Computed values

SrMoTeO$_{6}$ (P$\bar{4}$2$_{1}$m, #113) / DFT-r2SCAN / E$_{form}$ -2.10 eV per atom
FeNb2S4 (Cc) / a test of r2SCAN+rVV10's magnetic order (no splitting calculated) / mean AM spin splitting at the HSE06 level 0.000 eV
Sc$_{2}$In$_{3}$Pb$_{3}$ (P$\bar{4}$m2, #115) / DFT-r2SCAN / E$_{form}$ -0.24 eV per atom
U$_{2}$Ni$_{3}$Si$_{6}$ (Cmmm, #65) / DFT-PBEsol / Hubbard-I promotion energy of an f electron into empty conduction states 3.5 eV
CaGa$_{3}$N$_{3}$ (P3m1, #156) / DFT-r2SCAN / E$_{form}$ -0.71 eV per atom
BaRe$_{2}$B$_{6}$ (Immm, #71) / DFT-r2SCAN / shear modulus 142.5 GPa / Young's modulus 356 GPa
ReGe$_{2}$ (C2/m, #12) / DFT-r2SCAN / atomic volume 16.1 A^3/atom
spinel ZnGa$_{2}$O$_{4}$ / DFT-HSE06 / atomic volume 10.3 A^3/atom
Ni2NbSn (Fm-3m) / DFT-PBE / density ρ 9.17 g/cc / E$_{hull}$ (compound itself excluded from the hull) 60 meV/atom / cohesion energy 5.12 eV per atom / DOS at E$_{F}$ 0.60 per eV per atom; vs experimental value: density = 9.34 g/cm³ (AlCu2Mn type, powder, X-ray density)
BiCu$_{3}$I$_{6}$ (P$\bar{3}$1m, #162) / DFT-HSE06 / computed bandgap 2.25 eV
tetragonal double perovskite Sr$_{2}$GaSbO$_{6}$ / DFT-r2SCAN / density ρ 6.30 g/cc / E$_{hull}$ (compound itself excluded from the hull) -18 meV/atom / cohesion energy 5.07 eV per atom; vs experimental value: density = 6.22 g/cm³ (tetragonal)
Ho$_{2}$NiPt$_{6}$ (R$\bar{3}$m, #166) / DFT-r2SCAN / atomic volume 17.4 A^3/atom
FeAu$_{3}$Zn$_{2}$ (P$\bar{3}$m1, #164) / DFT-PBE / net magnetization 0.00 μB per atom
AlSiTe3 (R-3) / r2SCAN with spin-orbit coupling / r2SCAN+SOC band gap 1.38 eV
NaFe$_{2}$O$_{3}$ (Pc, #7) / r2SCAN+U / computed bandgap 1.22 eV
SrGa$_{2}$Ge$_{4}$ (Cmc2$_{1}$, #36) / DFT-r2SCAN / computed bandgap 0.00 eV
Na$_{2}$EuSiO$_{4}$ (I$\bar{4}$2m, #121) / DFT-r2SCAN / E$_{form}$ -2.63 eV per atom
SrAl$_{4}$ (I4/mmm, #139) / the RPA on formation and cohesion (on PBEsol's orbitals) / formation energy E$_{f}$ at the RPA level -0.27 eV per atom / cohesive energy E$_{coh}$ from ACFDT-RPA 3.14 eV per atom
MgAuAs (P6$_{3}$mc, #186) / DFT-r2SCAN / bulk modulus 79 GPa
Tl2ZnSiSe4 (I-42m) / DFT-r2SCAN / clamped-ion permittivity ε$_{∞}$ computed with the r2SCAN functional 8.22
LiYTi$_{2}$O$_{6}$ (R3, #146) / DFT-r2SCAN / net magnetization 0.00 μB per atom
Bi$_{2}$MoO$_{6}$ (Pca2$_{1}$, #29) / r2SCANh / computed smallest direct band-gap energy E$_{g}$,dir 3.23 eV / computed E$_{g}$^SOC 3.18 eV / density ρ 8.10 g/cc / E$_{hull}$ (compound itself excluded from the hull) -18 meV/atom; vs experimental value: band gap = 2.74 eV (orthorhombic, powder, UV-vis diffuse reflectance), density = 8.26 g/cm³ (γ, koechlinite, pycnometry)
Cr2 I1 Se1 Te1 (Pnma) / DFT-r2SCAN / atomic volume 30.3 A^3/atom
CaVO$_{2}$ (Fd$\bar{3}$m, #227) / DFT-r2SCAN / maximum on-site magnetic moment 2.13 Bohr magnetons / spontaneous magnetization 0.00 T / ferromagnetic stabilization energy relative to the lowest competing magnetic order -202 meV per magnetic atom